[EAM (force field)] Ti2Ag (Cmmm): mean atomic volume = 17.9 A^3/atom
[r2SCAN+D3(BJ)] Sr3Bi2Te6 (R-3m): mean atomic volume = 36.1 A^3/atom
[DFT (PBEsol)] Ru2CuAl6 (C2/c), -0.5% [010] uniaxial strain: mean atomic volume = 16.3 A^3/atom
[hybrid DFT (HSE06)] NiAs-type beryllium selenide, pressure: 4 GPa: mean atomic volume = 14.0 A^3/atom
[DFT (PBEsol)] TaAu3 (Pmmn): mean atomic volume = 16.9 A^3/atom
[DFT (r2SCAN)] RbIrBiO6 (P312): mean atomic volume = 18.0 A^3/atom
[HSE06+D3] C28H16N2 (C2/c), pressure: 1.5 GPa: mean atomic volume = 9.4 A^3/atom; vs observed: C28H16N2 (C2/c) at ambient pressure: volume 10.38 Å³/atom (190 K, diffraction)
[DFT (LDA)] 3R-tantalum diselenide (R3m), pressure: 6 GPa: mean atomic volume = 19.0 A^3/atom; vs observed: TaSe2 (P63/mmc) at ambient pressure: volume 21.67 Å³/atom (diffraction)